First-principles data

Within LDA, GeSi2 (No. 156) is found to have a volume of 20.2 Å³/atom.
SnC7 (No. 25) was studied in PBE, where its density equals 5.329 g/cm³, its mean distance to the nearest neighbour equals 1.657 Å, its lattice constant a equals 2.753 Å, its lattice constant b equals 5.716 Å, its lattice constant c equals 4.017 Å and its mean distance from the C site to its 4 nearest neighbours equals 1.702 Å.
A sheet of WMoSeS2Te (+0.8% uniaxial strain along a shortest lattice vector) was studied in PET-OMat-S (machine-learned potential), where its energy relative to the unstrained cell equals 0.619 meV/atom and its uniaxial stress, positive in tension equals 0.781 N/m.
YGaAl2N4 (No. 12) (same cell size and shape as YScAl2N4) was studied in PBEsol (remark: doubtful), where its hole mass (harmonic mean over directions) equals 0.388 m_e.
Within LDA, half-Heusler LuNiBi is found to have a calculated smallest direct gap of 0.397 eV.
Within optB88-vdW, Ba4Y2ScAlSe10 (Cm) (remark: doubtful: it includes the strain energy of another functional's geometry) is found to have a formation energy of -2.06 eV/atom.
Within PBE, LaFe2CoSi2 (No. 191) is found to have a lattice constant a of 9.227 Å and a lattice constant c of 3.584 Å.
Experimentally, unstrained Ti (P63/mmc) has a volume of 17.64 Å³/atom (diffraction). ω-titanium ((11-20) plane strained biaxially by -1.6%) was studied in EAM (force field), where its volume equals 17.1 Å³/atom.
CSi11 (No. 5) was studied in r²SCAN+rVV10, where its formation energy equals 0.07 eV/atom.
Within PBE, EuSnN2 (No. 156) ((0001) plane strained biaxially by +1.6%) (remark: doubtful: the average over energy may be far from the value at the Fermi level itself, and can even change the other way) is found to have a density of states within about 0.2 eV of the Fermi level of 1.128 states/eV per atom.
Within vdW-DF-cx, IrAl3 (No. 166) (-2.4% [1-100] uniaxial strain, lateral dimensions fixed) is found to have a density of states within about 0.2 eV of the Fermi level of 0.384 states/eV per atom, an energy relative to the unstrained cell of 6.166 meV/atom and a uniaxial stress, positive in tension of -5.668 GPa.
alpha-cesium lead triiodide (No. 221) was studied in AM05, where its calculated band gap equals 1.24 eV.